{"compound": "ZnCd2S3", "space_group": "#36", "method": "r²SCAN", "E_f [eV/atom]": -0.88}
{"compound": "BaSnS3", "space_group": "#167", "method": "MACE-MPA-0 (machine-learned potential)", "volume [Å³/atom]": 25.9}
{"compound": "CsNaK2I4", "space_group": "P2/m", "method": "GGA-PBEsol", "orientationally averaged effective hole mass (harmonic average) [m₀]": 0.987, "shear modulus (VRH average) [GPa]": 5.73, "Hill-averaged Young's modulus [GPa]": 14.88, "VRH Poisson's ratio": 0.298, "polycrystalline longitudinal sound velocity [km/s]": 2.386}
{"compound": "SrHgSn", "space_group": "P63mc", "system": "-1% uniaxial strain along [0001]", "method": "GGA-PBEsol", "N(E) within ~0.2 eV of EF [states/eV per atom]": 0.134, "strain energy [meV/atom]": 0.411, "σ_uniaxial (tensile > 0) [GPa]": -0.456}
{"compound": "Ti3Nb2Zn", "space_group": "#65", "method": "MACE-MPA-0 (machine-learned potential)", "remark": "doubtful: it relaxed to a cell whose proportions differ from the given one's by over 8%", "shear modulus (VRH average) [GPa]": 35.00, "Hill-averaged Young's modulus [GPa]": 94.56, "VRH Poisson's ratio": 0.351, "polycrystalline longitudinal sound velocity [km/s]": 4.842, "isotropic aggregate VS [km/s]": 2.321, "Debye temperature from elastic constants [K]": 303.3}
{"compound": "Eu3Mg2Cu2P4", "space_group": "#164", "method": "MACE-MPA-0 (machine-learned potential)", "bulk modulus B0 [GPa]": 66}
{"compound": "Zn4Si3GeN8", "space_group": "#1", "method": "r²SCAN", "distance from Si to its farthest first-shell neighbor [Å]": 1.759}
{"compound": "K2VMnF6", "space_group": "#225", "method": "r²SCAN", "net magnetic moment μ [μB per atom]": 0.20}
{"compound": "Ga2AlBN4", "space_group": "P-42m", "method": "HSE", "E_f [eV/atom]": -0.80}
{"compound": "SrCO3", "space_group": "C2/m", "method": "optB88-vdW", "remark": "doubtful: it includes the strain energy of another functional's geometry", "E_f [eV/atom]": -2.57, "measured": "SrCO3 (Pnma): formation enthalpy = -1220.1 kJ/mol (298 K)"}
{"compound": "WIr2", "space_group": "Cmcm", "method": "HSE", "remark": "doubtful: it includes the strain energy of another functional's geometry", "E_f [eV/atom]": -0.34}
{"compound": "Ru2Rh", "space_group": "#15", "method": "LDA", "N(E) within ~0.2 eV of EF [states/eV per atom]": 0.880}
{"compound": "BaPdInSi2", "space_group": "#107", "method": "GGA-PBEsol", "E_f [eV/atom]": -0.50}
{"compound": "VPd", "space_group": "P4/mmm", "method": "vdW-DF3-opt1", "calculated E_gap [eV]": 0.00}
{"compound": "CaScNi2As2", "space_group": "#164", "system": "using the CaYNi2As2 cell parameters", "method": "MS1", "calculated E_gap [eV]": 0.00}
{"compound": "BeZnTe2", "space_group": "Pmn21", "method": "PET-OMat-S+D3(BJ) (machine-learned potential)", "shear modulus (VRH average) [GPa]": 30.07, "Hill-averaged Young's modulus [GPa]": 76.13, "ΔE relative to P-4m2 [meV/atom]": -6.20, "VRH Poisson's ratio": 0.266, "polycrystalline longitudinal sound velocity [km/s]": 4.133, "isotropic aggregate VS [km/s]": 2.334}
{"compound": "B19 VPt", "space_group": "#51", "system": "uniaxial [010] strain of +0.8%", "method": "HSE", "N(E) within ~0.2 eV of EF [states/eV per atom]": 0.756, "⟨vF⟩ [10⁵ m/s]": 4.102, "strain energy [meV/atom]": 1.328, "σ_uniaxial (tensile > 0) [GPa]": 3.852}
{"compound": "Nb4Ta3Mo2", "space_group": "#164", "method": "AM05", "remark": "doubtful", "N(E) within ~0.2 eV of EF [states/eV per atom]": 1.021}
{"compound": "ScPd4ZnGa2", "space_group": "#123", "method": "MACE-MPA-0 (machine-learned potential)", "remark": "doubtful: it relaxed to a cell whose proportions differ from the given one's by over 8%", "volume [Å³/atom]": 15.5}
{"compound": "Al2MoVN4", "space_group": "#156", "method": "LAK", "remark": "doubtful: it includes the strain energy of another functional's geometry", "E_f [eV/atom]": -0.83}
{"compound": "Ti3Cu", "space_group": "#123", "method": "PET-OMAD-S (machine-learned potential)", "remark": "without LO-TO splitting", "maximum zone-center phonon frequency (no LO-TO splitting) [cm^-1]": 236}
{"compound": "Ga2Te5", "space_group": "I4/m", "method": "GGA-PBEsol", "minimum optical phonon frequency ω_min at the Γ point (imaginary modes negative) [cm^-1]": 59.85, "isotropic average of the lattice thermal conductivity tensor at 300 K [W/(m·K)]": 2.505, "phonon thermal conductivity κph in the plane normal to c at 300 K [W/(m·K)]": 2.221, "lattice thermal conductivity κL along c at 300 K [W/(m·K)]": 3.073, "Tr(κL)/3 at 300 K with zero isotopic mass variance [W/(m·K)]": 2.550}
{"compound": "W2CuAl5", "space_group": "P4/mmm", "method": "LDA", "volume [Å³/atom]": 14.1}
{"compound": "TiCoNiAl3", "space_group": "I4/mmm", "method": "LDA", "remark": "doubtful: it includes the strain energy of another functional's geometry", "energy relative to the composition-weighted average of TiNi2Al3 and TiCo2Al3 in their P4/mmm forms [meV/atom]": 23.62}
{"compound": "Pb3SiO6", "space_group": "R-3", "method": "AM05", "calculated E_gap [eV]": 0.31}
{"compound": "beta-ZrSi", "space_group": "Cmcm", "system": "+1.2% uniaxial strain along [010]", "method": "r²SCAN", "a [Å]": 3.760, "cell parameter along the b axis [Å]": 10.06, "lattice constant c [Å]": 3.752, "volumetric mass density [g cm⁻³]": 5.581, "mean NN distance [Å]": 2.593, "d_min(Zr–first shell) [Å]": 2.742, "measured": "ZrSi (Cmcm): a = 3.752, b = 9.9, c = 3.749 Å (powder, Debye-Scherrer X-ray diffraction, on the paper's own axes); unstrained ZrSi (B27 orthorhombic, Pnma): density = 5.56 g/cm³"}
{"compound": "HfZrS2Te2", "space_group": "#164", "system": "+1.5% biaxial (0001) strain at constant perpendicular cell length", "method": "HSE", "N(E) within ~0.2 eV of EF [states/eV per atom]": 0.226}
{"compound": "TaMo6", "space_group": "#166", "system": "ε_biax = +2% in the (0001) plane", "method": "GGA-PBEsol", "calculated E_gap [eV]": 0.00}
{"compound": "SbB3P2As2", "space_group": "#156", "method": "GFN1-xTB (tight binding)", "remark": "without LO-TO splitting", "maximum zone-center phonon frequency (no LO-TO splitting) [cm^-1]": 778}
{"compound": "Na2AgAsS4", "space_group": "I-4", "method": "r²SCAN", "minimum optical phonon frequency ω_min at the Γ point (imaginary modes negative) [cm^-1]": 31.70, "orientationally averaged electronic relative permittivity εr,∞": 4.918, "direction-averaged n(0)": 2.218}
{"compound": "Rb2ZnSnTe4", "space_group": "#121", "method": "r²SCAN", "a [Å]": 8.924, "lattice constant c [Å]": 7.233, "volumetric mass density [g cm⁻³]": 4.990, "mean NN distance [Å]": 2.951, "mean interatomic distance between rubidium and its 10 nearest neighbouring atoms [Å]": 3.760}
{"compound": "BeMg4S3Te2", "space_group": "#160", "method": "r2SCAN+D3(BJ)", "CBM effective mass [m₀]": 0.28}